{"compound": "tetragonal NaSn2", "space_group": "I4/mmm, no. 139", "method": "WC", "DOS near EF (about ±0.2 eV) [states/eV per atom]": 0.469}
{"compound": "orthorhombic Ta2AuPd", "space_group": "Pmmm, no. 47", "method": "PBE", "formation energy per atom [eV atom⁻¹]": -0.17}
{"compound": "cubic NbN", "space_group": "Fm-3m, no. 225", "method": "PBE", "volume [Å^3/atom]": 11.0, "measured": "volume 10.47 Å³/atom (diffraction)"}
{"compound": "cubic Cs4SnS4", "space_group": "P-43m, no. 215", "method": "PBE", "remark": "without LO-TO splitting", "highest Γ-point phonon frequency [cm-1]": 306}
{"compound": "hexagonal MnAs", "space_group": "P63/mmc, no. 194", "system": "starting from the P63/mmc structure", "method": "r2SCAN", "net magnetic moment μ [μB per atom]": 1.84, "measured": "saturation moment per atom 1.7 μB (NiAs type, 0 K)"}
{"compound": "monoclinic Cd3ZnTe2Se2", "space_group": "Pm, no. 6", "system": "(001) plane strained biaxially by -2.25%", "method": "PET-OMat-S (machine-learned potential)", "volume [Å^3/atom]": 30.6}
{"compound": "tetragonal WTeO6", "space_group": "P4/mmm, no. 123", "system": "pressurized to 5 GPa", "method": "LDA", "volume [Å^3/atom]": 13.2}
{"compound": "Gd2Zn17", "space_group": "R-3m", "method": "PBE", "volume [Å^3/atom]": 16.3, "measured": "volume 16.19 Å³/atom (diffraction)"}
{"compound": "Cs2KInI6", "space_group": "Fm-3m", "method": "r2SCAN", "electron band mass [m_e]": 0.37}
{"compound": "hexagonal CrN", "space_group": "P63/mmc, no. 194", "system": "in the unit cell of MoN", "method": "r2SCAN", "net magnetic moment μ [μB per atom]": 1.50}
{"compound": "monoclinic SnGe3Si2N8", "space_group": "Pm, no. 6", "system": "(001) in-plane biaxial strain of +1.6%, no out-of-plane cell relaxation", "method": "PBEsol", "mean in-plane normal stress in the tension-positive convention [GPa]": 5.524}
{"compound": "cadmoselite (CdSe)", "method": "PBE+D3(BJ)", "frequency of the lowest Γ-point optical mode (negative values denote imaginary frequencies) [cm-1]": 27.95}
{"compound": "SnGeSi2O8", "space_group": "Pm", "system": "at 7.5 GPa", "method": "PBE+D3(BJ)", "electron band mass [m_e]": 0.32}
{"compound": "cubic perovskite CaZrO3", "system": "pressurized to 4.5 GPa", "method": "r2SCAN", "frequency of the lowest Γ-point optical mode (negative values denote imaginary frequencies) [cm-1]": -180.3}
{"compound": "rhombohedral NaHgBr2", "space_group": "R-3m, no. 166", "system": "in the unit cell of NaAuBr2", "method": "r2SCAN", "calculated Eg [eV]": 0.00}
{"compound": "CaCdCl4", "system": "sheet, -3% uniaxial strain in its plane, at right angles to a shortest lattice vector", "method": "revPBE+D3", "E_vac − E_VBM [eV]": 8.15}
{"compound": "rhombohedral Ni4GeSi3", "space_group": "R3, no. 146", "system": "(0001) in-plane biaxial strain of +1%, no out-of-plane cell relaxation", "method": "PBEsol", "average nearest-neighbour interatomic distance [Å]": 2.372, "shortest bond length from Ni to its first coordination sphere [Å]": 2.357, "longest Ni–neighbour distance in the first coordination sphere [Å]": 2.862}
{"compound": "tetragonal SnGeO4", "space_group": "P-421m, no. 113", "method": "r2SCAN", "harmonic average of the effective mass of holes over crystal directions [m_e]": 1.466, "isotropic shear modulus μ (Hill approximation) [GPa]": 119.3, "VRH Young's modulus [GPa]": 304.4, "stiffness matrix element C11 [GPa]": 288.7, "stiffness matrix element C12 [GPa]": 177.2}
{"compound": "monoclinic ZnCd2Hg3S3Te3", "space_group": "Cm, no. 8", "system": "(001) plane strained biaxially by +1%", "method": "r2SCAN", "volume [Å^3/atom]": 29.7}
{"compound": "trigonal LiInO2", "space_group": "P3m1, no. 156", "system": "in the unit cell of LiGaO2", "method": "PBE", "average nearest-neighbour interatomic distance [Å]": 1.879, "average distance from the In site to its 4 nearest neighbors [Å]": 2.029}
{"compound": "hcp Ni", "space_group": "P63/mmc, no. 194", "method": "PBE", "net magnetic moment μ [μB per atom]": 0.63, "measured": "Ni (Fm-3m): saturation moment per atom 0.6 μB (bulk value)"}
{"compound": "monoclinic MgSnO2", "space_group": "Cm, no. 8", "method": "SevenNet-l3i5 (machine-learned potential)", "volume [Å^3/atom]": 16.1}
{"compound": "orthorhombic CoPt2Ni", "space_group": "Pmmm, no. 47", "method": "EAM (force field)", "bulk elastic modulus [GPa]": 224}
{"compound": "NbMoS3Se", "system": "two-dimensional structure", "method": "PW91", "DOS near EF (about ±0.2 eV) [states/eV per atom]": 0.578}
{"compound": "Bi2RuVO6", "space_group": "P4/mmm", "system": "at 12 GPa", "method": "PBEsol+U+D3(BJ)", "remark": "doubtful", "DOS near EF (about ±0.2 eV) [states/eV per atom]": 0.412, "degree of spin polarisation around EF [%]": 62.83, "maximum local spin moment [Bohr magnetons]": 1.206}
{"compound": "monoclinic Pt2TeSe3", "space_group": "P2/m, no. 10", "system": "(001) plane strained biaxially by +1%", "method": "PBE+D3(BJ)", "strain energy [meV per atom]": 2.306, "mean in-plane normal stress in the tension-positive convention [GPa]": 1.780}
{"compound": "trigonal Ga6N3P2As", "space_group": "P3m1, no. 156", "system": "(0001) plane strained biaxially by +2.4%", "method": "r2SCAN", "volume [Å^3/atom]": 16.5}
{"compound": "willemite-II Si3N4", "space_group": "I-43d", "system": "+2.4% uniaxial strain along [111]", "method": "PBE", "volume [Å^3/atom]": 9.9, "measured": "unstrained Si3N4 (P63/m): volume 10.40 Å³/atom (295 K, diffraction)"}
{"compound": "rhombohedral Cu3PO4F3", "space_group": "R3, no. 146", "method": "PBE", "DOS near EF (about ±0.4 eV) [states/eV per atom]": 0.508}
{"compound": "tetragonal Ni9Sn2Sb", "space_group": "I4/mmm, no. 139", "system": "uniaxial strain ∥ [100]: -3%", "method": "PBE", "strain energy [meV per atom]": 4.392, "axial stress under uniaxial loading (tensile positive) [GPa]": -3.461}
{"compound": "open-framework Si (Si24)", "system": "(100) plane strained biaxially by -3%", "method": "r2SCAN+rVV10", "volume [Å^3/atom]": 20.7, "measured": "unstrained Si (Fd-3m): volume 20.02 Å³/atom (298 K, diffraction)"}
{"compound": "forsterite (Mg2SiO4)", "space_group": "Pnma, no. 62", "system": "+1.5% [100] uniaxial strain, lateral dimensions fixed", "method": "r2SCAN", "electron band mass [m_e]": 0.42}